Calculated properties

Zn₂MgS₃ (space group P3m1) by r2SCAN => V/N 21 Å^3/atom
titanium monotelluride (TiTe) (space group I4₁md) by rev-vdW-DF2 => V/N 21 Å^3/atom; vs experiment: TiTe (P63/mmc): volume = 20.34 Å³/atom (diffraction)
HgZn₂CdSeTe₃ (space group Cm) by PET-OMAD-S+D3(BJ) (machine-learned potential) => V/N 28 Å^3/atom
Pd₂BaP₂ (space group I4/mmm) by MS1 => V/N 21 Å^3/atom
GaNiLa₂ (space group R3m) by r2SCAN => V/N 25 Å^3/atom
KPd2H (space group Fd-3m) by LDA => V/N 16 Å^3/atom
Ga₄InAs₂Sb₃ (space group Imm2), biaxially strained by -1% in the (001) plane by HSE06 => V/N 27 Å^3/atom
aluminum niobate (AlNbO₄) (space group I4̄m2), Imm2 starting structure by r2SCAN => V/N 11 Å^3/atom
Zn₄SSe₂Te (space group R3m) by PET-OMat-S (machine-learned potential) => V/N 24 Å^3/atom
HfSiC₂ (space group Cm) by PET-OMAD-S (machine-learned potential) => V/N 13 Å^3/atom
CaCuAsN (space group P4/nmm) by PET-OMat-S (machine-learned potential) => V/N 16 Å^3/atom
In₂ScSbTe₆ (space group Pm) by LDA => V/N 33 Å^3/atom
AgKCsF₅ (space group Pmmm) by PET-MAD-S 1.6 (machine-learned potential) => V/N 20 Å^3/atom
WTiC (space group I4₁md) by SevenNet-l3i5 (machine-learned potential) (remark: doubtful: it relaxed to a cell whose proportions differ from the given one's by over 8%) => V/N 13 Å^3/atom
Hf₂CN (space group Pnnm) by WC => V/N 12 Å^3/atom
Zn₆Ti₃Si₂Ge (space group C2/m) by r2SCAN => V/N 14 Å^3/atom